LiPN2 [I-42d], -0.5% biaxial strain in the (001) plane | PBE | lowest optical phonon frequency at Γ (imaginary shown as negative) 317.6 1/cm
ZnCaO2 [P3m1] | PBEsol | calculated lowest direct bandgap 1.609 eV
VWS4, freestanding sheet, in-plane strain: +3%, biaxial | WC | calculated energy gap 0.0 eV
ZrCuPb [P63/mmc] | LDA (VWN) (remark: doubtful) | DOS within ~0.2 eV of EF 0.357 states/eV per atom
NiSnF4 [C2/c] | PBE+U | largest single-site spin moment (m_max) 1.840 μ_B
h-BN [P63/mmc], +2% uniaxial strain along [1-100] | GFN1-xTB (tight binding) | electron effective mass 0.72 mₑ
strontium hexaboride [Pm-3m], cell parameters taken from LaB6 | PBEsol | polycrystalline shear modulus in the Voigt-Reuss-Hill approximation 118.9 GPa | E_VRH 289.8 GPa | C11 465.8 GPa | C12 24.79 GPa | C44 76.54 GPa
ScLuY2O6 [P-6m2] | PBEsol | electron effective mass 0.93 mₑ
ordered ZnS0.5Te0.5 [R3m], uniaxially strained by +2.25% along [0001], zero transverse strain | HSE06 | calculated lowest direct bandgap 1.120 eV
zirconium(IV) sulfide [P6_3/mmc] | MACE-MPA-0 (machine-learned potential) (remark: doubtful: it includes the strain energy of another functional's geometry) | formation energy per atom -1.4 eV/atom [expt.: ZrS2 (P-3m1): formation enthalpy = -135.3 kcal/mol (298 K)]
HfAl2BaO6 [R32] | SevenNet-0+D3(BJ) (machine-learned potential) | V/N 11 Å³/atom
zirconium mononitride [P6_3/mmc], +3% (0001) biaxial strain | PBEsol | strain perpendicular to the (0001) plane -1.219 %
SnSeS, freestanding sheet | HSE06@PBE | calculated energy gap 1.6 eV
monoclinic gallium(III) oxide, ε_[010] = -1%, uniaxial | LDA | calculated lowest direct bandgap 1.941 eV [expt.: unstrained Ga2O3 (β, C2/m): smallest direct gap = 4.9 eV (ARPES)]
Al3Ga2InN6 [Cm], under +6.75% shear between [010] and [100] | PET-OMat-S (machine-learned potential) | strain energy Es 15.48 meV atom⁻¹ | τ 6.140 GPa
InB2Sb3 [P3m1], 1.5 GPa | r2SCAN | calculated energy gap 0.0 eV
CuPt-ordered InGaP2 [R3m] | PBEsol | C33 149.2 GPa | C44 35.49 GPa | VRH Poisson's ratio 0.270 | empirical-model Hv 6.028 GPa | polycrystalline longitudinal elastic wave velocity vl 5.301 km s⁻¹ | isotropic aggregate VS 2.976 km s⁻¹
3C-SiC [F-43m] | LDA | calculated energy gap 1.3 eV [expt.: band gap = 2.2 eV (3C, 298 K)]
GeSiN2O [Cm], -1.5% (001) biaxial strain | PBE | cell parameter a 5.602 Å | cell parameter along the b axis 9.061 Å | cell length c 5.065 Å | ρ 3.739 g cm⁻³ | mean distance to the closest neighbouring atom 1.724 Å | shortest center-to-vertex distance in the Si coordination polyhedron 1.647 Å
rhombohedral perovskite potassium niobium oxide | GW (G0W0 from PBE) | calculated lowest direct bandgap 4.349 eV
stannous oxide [Pmn2_1] | vdW-DF-cx (remark: doubtful: it relaxed to a cell whose proportions differ from the given one's by over 8%) | calculated lowest direct bandgap 1.654 eV [expt.: SnO (P4/nmm): smallest direct gap = 2.27 eV]
Mg2SSe [P-4m2], +3.6% biaxial strain in the (001) plane, other dimensions held | r2SCAN | strain energy Es 21.44 meV atom⁻¹ | ⟨σ∥⟩ (tension positive) 3.699 GPa
TiMo2B6 [R-3m] | PBEsol | formation energy per atom -0.6 eV/atom
CuAu-ordered Ga2PAs [P-4m2], +1% uniaxial strain along [001], other dimensions held | GW (G0W0 from PBE) | calculated energy gap 1.6 eV [expt.: unstrained Ga2PAs (alloy, F-43m): band gap = 2.0 eV (300 K)]
MnHfSr2O6 [P4/mmm] | PBEsol (remark: not the ground state; doubtful: it includes the strain energy of another functional's geometry) | formation energy per atom -3.0 eV/atom
zinc arsenide [Pn-3m] | r2SCAN | ρ 5.718 g cm⁻³ | mean distance to the closest neighbouring atom 2.536 Å | cell parameter a 5.857 Å | mean distance d_avg of the 6 nearest atoms from the As site 2.536 Å [expt.: a = 5.81 Å (diffraction); Zn3As2 (phase not stated): density = 5.578 g/cm³ (300 K, pycnometry)]
NaAu [Fd-3m], on the lattice of NaIn | PBE (remark: without LO-TO splitting) | top zone-centre optical mode 135 1/cm
PbHfSr2O6 [Fm-3m] | MACE-MPA-0 (machine-learned potential) | polycrystalline longitudinal elastic wave velocity vl 5.754 km s⁻¹ | isotropic aggregate VS 3.187 km s⁻¹ | Debye characteristic temperature from elastic data 429.9 K
Ga4Fe [Im-3m] | PBE (remark: doubtful) | ρ 6.426 g cm⁻³ | mean distance to the closest neighbouring atom 2.413 Å | cell parameter a 5.572 Å | mean distance d_avg of the 8 nearest atoms from the Fe site 2.413 Å
InGaPAs [P3m1], -0.5% biaxial strain in the (11-20) plane | PET-OMat-S+D3(BJ) (machine-learned potential) | lowest optical phonon frequency at Γ (imaginary shown as negative) 44.62 1/cm
Ba2CaWS6 [I4/m], -3% biaxial strain in the (001) plane | GLLB-SC | calculated lowest direct bandgap 0.813 eV
Tl2SbBi [P4/mmm] | r2SCAN+D3(BJ) | DOS within ~0.2 eV of EF 0.405 states/eV per atom